Crystal	Space group	System	Method	Volume [Å³/atom]	experiment
Sn2PbCdS4	Cmmm, No. 65	-	DFT (r2SCAN)	23.9	-
Hf5Cd4Al	P4/mmm	+0.5% biaxial strain in the (001) plane	hybrid DFT (HSE06)	20.7	-
Ni3Sb	Pm-3m	-	PET-OMat-S (machine-learned potential)	12.9	Ni3Sb (Pmmn): volume = 13.02 Å³/atom (diffraction)
Zr2CoNiSi2	R-3m, No. 166	-	DFT-PBEsol	16.4	-
La4CoAg2	C2/m	at 6 GPa	PET-OMat-S (machine-learned potential)	24.8	-
Cd4SeSTe2	I-4, No. 82	-	DFT-PBEsol	30.2	-
Sr6In2O	Fm-3m, No. 225	-0.5% uniaxial strain along [111]	MACE-MPA-0 (machine-learned potential)	33.8	-
CClN	I4mm, No. 107	at 6 GPa	HSE06+D3	17.1	CClN (Pmmn) at ambient pressure: volume = 21.63 Å³/atom (diffraction)
HgPb2SnS4	C2/m, No. 12	-	DFT-PBEsol	23.8	-
Ba6MgHg	I4/mmm, No. 139	-	r2SCAN+SOC	52.3	-
IrAl2	Fm-3m	-2% uniaxial strain along [111]	SCAN	16.3	-
HfW2CrN2	P4mm, No. 99	-	DFT (r2SCAN)	11.8	-